Calculated properties

rock-salt MgS [Fm-3m], (110) surface, 5.5 Å film by PBEsol => surface energy γ 1.15 J m-2
iron monosulfide (FeS) [P4/nmm], 2D form, thickness of 2 layers by LDA (remark: doubtful) => work function 4.79 eV
Ga5P3As2 [Cm], Va_As^0 defect (site 1 of 2), cell size N_atoms = 30 by PBEsol (remark: doubtful) => net spin magnetisation per cell 0.107 μ_B, highest spin magnetic moment among all atomic sites 0.016 μ_B
Fe2CoNi2 [Cm] by PBE => lattice parameter a 8.363 Å, unit cell dimension b 2.504 Å, c-axis lattice parameter 6.193 Å, ∠(a, c) of the conventional cell 119.6 deg
wurtzite InSb [P63mc], (10-10) surface, 15.9 Å film by r2SCAN => electron affinity (EA) 3.98 eV [expt.: InSb (F-43m): electron affinity = 4.6 eV]
h-magnesium monoxide [P63/mmc], (11-20) facet, d_slab = 5.2 Å by PBEsol => VBM depth below vacuum 5.38 eV [expt.: MgO (Fm-3m): ionisation energy = 6.7 eV (MIES)]
In2PAs [Pm], Va_As^0 defect (site 2 of 3), cell size N_atoms = 24 by PBEsol => calculated energy separation between the highest filled and lowest empty states 0.000 eV
PtSnMoSe6 [R3], 2D form, thickness 1 layer by LDA (remark: doubtful) => conduction-band effective mass 1.04 mₑ
LaAu [Cmcm], (010) facet, d_slab = 5.7 Å by r2SCAN (remark: doubtful: it includes the strain energy of another functional's geometry) => surface energy γ 0.75 J m-2
Ge2Sc2SeTe4 [Cm], Sn_Sc defect (next to 2 Se and 4 Te), on 1 of 8 sublattice sites by MACE-MPA-0 (machine-learned potential) => ΔE_sub 2.35 eV
tricopper phosphide (Cu3P) [P-3c1], Va_Cu^0 defect (next to 3 P), P-rich environment, 24 atoms per supercell by PET-MAD-S 1.6 (machine-learned potential) => E_form 0.00 eV
α-PbO2-type tin(IV) oxide [Pbcn] by PBEsol => lattice parameter a 4.735 Å, unit cell dimension b 5.742 Å, c-axis lattice parameter 5.240 Å, crystal density 7.027 g/cm3, average nearest-neighbour interatomic distance 2.038 Å, min. internuclear distance 2.038 Å [expt.: a = 4.714, b = 5.727, c = 5.214 Å (powder, X-ray diffraction, on the paper's own axes); SnO2 (tetragonal, P42/mnm): density = 6950 kg/m³ (293 K)]
hcp yttrium [P63/mmc], (11-20) facet, d_slab = 7.2 Å by PBEsol => DOS within ~0.2 eV of EF 1.809 states/eV per atom
Sr2HfSnO6 [I4/m] by r2SCAN => crystal density 7.017 g/cm3, average nearest-neighbour interatomic distance 2.171 Å, lattice parameter a 5.717 Å, c-axis lattice parameter 8.230 Å, mean interatomic distance between tin and its 6 nearest neighbouring atoms 2.057 Å, mean interatomic distance between hafnium and its 6 nearest neighbouring atoms 2.060 Å
galena (PbS) [Fm-3m] by PBE => cell volume per atom 27.0 Å^3/atom [expt.: volume = 26.06 Å³/atom (250 K, diffraction)]
ZrMoIr2Si2 [Pmc21] by PBEsol (remark: without LO-TO splitting) => ω_max(Γ) 453 cm-1
NbW2MoS8 [P3m1], Va_S^0 defect (site 3 of 8), cell size N_atoms = 36 by GFN1-xTB (tight binding) => DOS within ~0.4 eV of EF 0.283 states/eV per atom
YZrCo6B4 [P6/mmm] by MACE-MPA-0 (machine-learned potential) => elastic constant C44 144.5 GPa, highest Γ-point phonon frequency of the simulation cell 707.8 cm-1, ΔH_mix relative to YCo3B2 (P6/mmm) and ZrCo3B2 (P6/mmm) 18.27 meV/atom, polycrystalline Poisson's ratio ν (Hill average) 0.275, vL (polycrystal) 7.081 km s⁻¹, polycrystalline shear wave velocity 3.945 km s⁻¹
WMoTe4 [P-6m2], Sc_Mo defect, on 1 of 4 sublattice sites by HSE06 (remark: doubtful) => net spin magnetisation per cell 0.002 μ_B, highest spin magnetic moment among all atomic sites 0.000 μ_B
rocksalt yttrium monoarsenide, (001) facet, d_slab = 11.5 Å by SevenNet-l3i5 (machine-learned potential) => surface energy γ 0.63 J m-2
CsLiBr2 [P4/nmm], (100) facet, d_slab = 13.1 Å by PBE => VBM depth below vacuum 5.94 eV
CuAl3 [P-3m1], (10-10) facet, d_slab = 4.8 Å by PET-OMAD-S (machine-learned potential) => surface energy γ 0.77 J m-2
H2NiO2 [P-3m1], sheet, 1 layer by r²SCAN+rVV10 => electron affinity (EA) 1.04 eV
AgPb4O4Cl [P4/n] by MACE-MPA-0 (machine-learned potential) (remark: doubtful: it includes the strain energy of another functional's geometry) => E_f -1.11 eV/atom